Simulation summary

Compound; Space group; Case; Theory; Volume [Å³/atom]; observed
La4CuIn3; Pmm2; -1% uniaxial strain along [010]; PET-OMat-S (machine-learned potential); 31.0; -
ZrPtS3Te; P3m1; -1% biaxial strain in the (0001) plane; HSE06+D3(BJ); 21.1; -
BaAu2; #191; -; DFT (PBEsol); 27.0; volume 27.44 Å³/atom (diffraction)
TiTaCr4; #216; (110) in-plane biaxial strain of -2%; DFT (PBEsol); 12.9; -
Ca2TaN3; #15; -; PET-OMat-S+D3(BJ) (machine-learned potential); 15.2; -
KSO4; #2; -; r2SCAN meta-GGA; 15.1; volume 14.60 Å³/atom (diffraction)
ScBa2TaO6; Amm2; -; MS1; 14.3; -
MgCuInTe3; Cm; -; DFT (PBEsol); 30.8; -